full-Heusler Ni2HfSn: calculated and measured properties

Debye temperature. Calculations give 316.2 K with HSE06, 274 K with PBE, 237 K with BLYP, 297.6 K with PBEsol, 317 K with r2SCANh, 125 K with CHGNet 0.3.0 (machine-learned potential), 294 K with LDA, 294 K with AM05, 328 K with HSEsol, 279 K with B3LYP, 287.6 K with PET-OMAD-S (machine-learned potential), 309 K with PBE0, 301 K with r²SCAN and 290 K with PBE+D3. Measurements give 280 K (calorimetric, low-temperature specific heat).

Band gap. Calculations give 0.00 eV with PBEsol, 0.00 eV with BEEF-vdW, 0.00 eV with GAM, 0.00 eV with PBEsol+DMFT, 0.00 eV with WC, 0.00 eV with r²SCAN, 0.00 eV with optB86b-vdW, 0.00 eV with TM, 0.00 eV with PBE, 0.00 eV with MS2, 0.00 eV with LDA, 0.00 eV with HSE06, 0.00 eV with rSCAN and 0.00 eV with PBEsol+SOC. In the lab it is 0 eV (Heusler, a metal, no gap).

Volume. Calculations give 15.53 Å³/atom with PBE, 15.74 Å³/atom with rVV10, 15.14 Å³/atom with optB86b-vdW, 15.37 Å³/atom with PET-OMat-S (machine-learned potential), 14.41 Å³/atom with LDA, 15.11 Å³/atom with PBE0, 15.62 Å³/atom with BEEF-vdW, 15.09 Å³/atom with r²SCAN, 14.83 Å³/atom with AM05, 15.92 Å³/atom with RPBE, 14.89 Å³/atom with PBEsol, 15.81 Å³/atom with revPBE, 15.19 Å³/atom with rev-vdW-DF2 and 14.93 Å³/atom with HISS. Measurements give 15.19 Å³/atom (diffraction).